Within PBEsol, B2 AlNi is found to have a shear modulus of 80 GPa and a tensile modulus of 208 GPa. As measured, it has a shear modulus of 70 GPa (single crystal, aggregate average of measured single-crystal constants) and a Young's modulus of 188 GPa.
Within Boltzmann equation in r2SCAN, O$_4$Rh$_2$Zn spinel is found to have an off-diagonal share of the lattice thermal conductivity at 300 K from r2SCAN Boltzmann transport of 0.79 %, a κ$_L$ anisotropy (max/min) at 300 K from the r²SCAN phonon BTE of 1.00, a minimum over directions of the lattice thermal conductivity κ$_l$ at 300 K from r2SCAN Boltzmann transport of 52.39 W/(m·K), a mean phonon Γ/ω at 300 K (r2SCAN BTE) of 0.34 % and an avg. lattice thermal conductivity (LTC) at 300 K with the r2SCAN meta-GGA of 52.4 W/(m·K).
lithium scandium sulfide (LiSc$_3$S$_4$) (Cmmm) was studied in r2SCAN with the coupling to phonons, where its Sommerfeld constant from r2SCAN with any spin-orbit coupling correction included equals 9.88 mJ/(mol K²).
strontium gallium arsenide (Sr$_3$Ga$_2$As$_4$) (C2/c) was studied in r2SCAN with spin-orbit coupling, where its energy gap at the r²SCAN level with spin–orbit interaction equals 1.06 eV.
The (201) surface of Rh2ZrSi (Pnma) was studied in r2SCAN, where its surface energy σ equals 2.1 J/m2.
Within HSE06, with r2SCAN's spin-orbit correction, calcite-type GaBO3 (R-3c) is found to have a calculated photodiode band gap of 6.25 eV.
Within r2SCAN, double perovskite InNbO$_6$Sr$_2$ (P2$_1$/c) is found to have a density of 5.92 g/cm3, an energy relative to competing phases of -33 meV per atom and an energy of cohesion of 5.85 eV/atom.
CuCd2GaTe4 (I-42m) was studied in strained cells' levels (r2SCAN, without spin-orbit coupling), where its deformation potential constant E$_1$ for electrons equals 6.0 eV.
AgIn2SbTe2 (I-4m2) was studied in HSE06, where its κ$_{ph}$(300 K) along a from HSE06 Boltzmann transport calculations equals 3.53 W/(m·K), its b-axis lattice thermal conductivity at 300 K (HSE06, phonon BTE) equals 3.53 W/(m·K), its component of the lattice thermal conductivity tensor along c at 300 K (DFT-HSE06, BTE) equals 2.16 W/(m·K), its mean free path above which phonons carry half of the heat at 300 K (Boltzmann transport, HSE06) equals 75.9 nm, its isotropic average of κ$_l$ at 300 K in the absence of isotopic disorder (HSE06 Boltzmann transport calculation) equals 3.08 W/(m·K) and its proportion of heat-carrying phonon scattering due to 4-phonon interactions at 300 K (Peierls-Boltzmann equation, HSE06 hybrid functional) equals 24.4 %.
Cu$_3$SSe$_2$TaTe (Cm) was studied in r2SCAN+rVV10, where its volume per atom equals 23 Å³ per atom.
A (10-13) slab of AsBBa$_3$O$_3$ (P6$_3$/mmc) was studied in r2SCAN (remark: may be polar), where its surface energy σ equals 0.7 J/m2.
Within r2SCAN+U, nickel oxide (Ni$_6$O$_7$) (P-1) is found to have a K$_0$ of 176 GPa.
wolframite NiO$_4$W (gap: G0W0, wavelength: 193, period: 100, width: 30, height: 150) was studied in r2SCAN+U with the gap of VASP's G₀W₀@r2SCAN, with independent particles, where its thin-film refractive index (n) at λ = 193 nm equals 1.88 and its optical constant k of the film at 193 nm equals 1.33.
Cd$_4$STe$_3$ (P-4m2) was studied in r2SCAN+rVV10, where its density equals 5.62 g/cm3, its energy relative to competing phases equals 24 meV per atom and its energy of cohesion equals 2.55 eV/atom.
kesterite Ag$_2$SnTe$_4$Zn was studied in G₀W₀@r2SCAN (with r2SCAN's spin-orbit coupling added), where its calculated lowest direct G₀W₀ quasiparticle gap including SOC equals 0.72 eV and its calculated energy of the minimum direct gap above E$_g$ in G₀W₀ with SO coupling equals 0.00 eV.
Within HSE06, gallium aluminum antimonide (GaAlSb$_2$) (R3m) is found to have a total magnetic moment per atom of 0.0 μB per atom.
hafnium germanide (HfGe) (Pnma) was studied in r2SCAN, where its formation energy per atom equals -0.7 eV/atom.
Within Boltzmann equation in PET-OMat, on a structure that the potential relaxed and DFT didn't, thallium mercury oxide (TlHgO) (C2/m) (temperature: 300) is found to have a MLIP-BTE ⟨κ$_{lat}$⟩ at 300 K of 1.21 W/(m·K), a maximum directional lattice thermal conductivity κ$_{lat}$ at T = 300 K (BTE with MLIP force constants) of 2.50 W/(m·K), a κ$_L$ along the lowest-κ direction at 300 K (MLIP, BTE) of 0.25 W/(m·K), a κ$_{ph}$ anisotropy ratio (max/min, 300 K, MLFF + BTE) of 9.98, a directionally averaged lattice thermal conductivity κ$_L$ of the isotopically pure crystal at 300 K from the phonon BTE with an ML potential of 1.21 W/(m·K) and a MLIP-predicted mean relative line width of the phonon modes at 300 K from the Peierls-Boltzmann equation of 4.30 %.
Within HSE06, CdGaSbTe (Pca2$_1$) is found to have a calculated direct gap E$_g$^dir of 1.20 eV.
potassium scandium sulfide (KScS$_2$) (R-3m) was studied in r2SCAN+rVV10, where its density equals 2.71 g/cm3, its energy relative to competing phases equals -102 meV per atom and its energy of cohesion equals 4.88 eV/atom.
ScMgIn (P-62m) was studied in r2SCAN+rVV10, where its minimum plasma frequency over all directions equals 1.52 eV, its maximum directional plasma frequency ω$_p$,max equals 2.26 eV, its a-axis plasma frequency equals 1.52 eV, its plasma frequency for light polarized along b equals 1.52 eV, its c-axis plasma frequency equals 2.26 eV and its root-mean-square Fermi speed ⟨v_F²⟩^(1/2) equals 4.14 10⁵ m/s.
Within PBEsol, Ni3RhGa4 (P4/mmm) is found to have a calculated bandgap of 0.0 eV.
Within r2SCAN, the (0001) surface of Rh6Sn3B2Bi2 (P-62m) is found to have a workfunction of 4.6 eV.
Within r2SCAN+rVV10, a (100) slab of Ba$_2$Al intermetallic (C2/m) is found to have a surface energy σ of 0.3 J/m2.